TiPdSi2 (Pmn21) by GGA-PBE => lattice constant a 3.921 Å, lattice constant b 5.875 Å, lattice constant c 5.087 Å, density 5.964 g/cm³, mean distance to the nearest neighbour 2.553 Å, shortest distance between two atoms 2.531 Å
α-AlF3 (R-3c, rhombohedral) by PET-MAD-S 1.6 (machine-learned potential) => volume 10.7 Å³/atom; vs expt.: volume 10.92 Å³/atom (diffraction)
Li2PdO2 (Immm), (010) surface, 5.7 Å film by HSE06@PBE => ionization energy 5.56 eV
RuO2 (P4_2/mnm, tetragonal), V_O⁰, 24 atoms/cell by GGA-PBEsol => density of states within about 0.4 eV of the Fermi level 0.699 states/eV per atom
monoclinic GaTe (C2/m, monoclinic) by PBE0@PBE => theoretical smallest direct gap 1.885 eV; vs expt.: band gap 1.66 eV (layered, 300 K)
Ni2GeSi (P2_1/m, monoclinic), (010) surface plane, 5.1 Å thin film by PET-OMat-S (machine-learned potential) => surface energy 1.47 J/m2
CdHgZn4Te6 (P3m1, trigonal), Hg_Te⁰ (site 1 of 6), 36 atoms/cell by GGA-PBE (remark: doubtful) => net spin moment of the cell 0.221 μB, largest spin moment on one atom 0.013 μB
alpha-quartz SiO2 (P3221) by GGA-PBEsol => mean electronic relative permittivity 2.482, long-wavelength refractive index (mean over directions) 1.575, birefringence (extraordinary less ordinary index) 0.010; vs expt.: electronic permittivity 2.4 (α-quartz), refractive index 1.54 (quartz, at 633 nm), size of the birefringence 0.009 (quartz, approximate value)
W (Pm-3n), (001) surface, 5.7 Å film by GGA-PBEsol => theoretical band gap 0.00 eV; vs expt.: bulk W (β, Pm-3n): band gap 0 eV (a metal, no gap)
ZnSiO3 (C2/m, monoclinic) by rigid-ion Morse (force field) (remark: doubtful: it relaxed to a cell whose proportions differ from the given one's by over 8%) => lowest optical phonon at the zone centre (negative if imaginary) 101.5 cm⁻¹
GeSb2Te4, V_Ge⁰ in a sheet, 28 atoms/cell by GGA-PBEsol (remark: doubtful) => work function 5.22 eV
Nb2MoW3 (P3m1, trigonal) by GGA-PBE => density of states within about 0.4 eV of the Fermi level 0.518 states/eV per atom, energy of mixing from NbMo2 and NbW2 in the P-3m1 structure -0.072 meV/atom
MgZn2O3 (Cm, monoclinic), Cd_Zn (site 2 of 4), on 1 of 12 sublattice sites by GGA-PBEsol => lattice constant a 11.84 Å, lattice constant b 3.279 Å, lattice constant c 7.693 Å, mean distance from the doped site to its 4 nearest neighbours 2.169 Å, change in volume per atom 1.838 %
Ga2AlAs2Sb (P3m1), neutral Al-on-As antisite (next to 4 Ga), 24-atom cell, from the pure elements by rSCAN (remark: doubtful: it includes the strain energy of another functional's geometry) => defect formation energy 2.16 eV
A15 Ta3Sn, V_Sn⁰, 32 atoms/cell by LDA (remark: doubtful: the average over energy may be far from the value at the Fermi level itself, and can even change the other way) => density of states within about 0.4 eV of the Fermi level 1.045 states/eV per atom
Zr4MoC5 (R-3m), neutral Mo-on-Zr antisite (site 1 of 2), 30-atom cell, from the pure elements by r²SCAN (remark: doubtful: it includes the strain energy of another functional's geometry) => defect formation energy 2.39 eV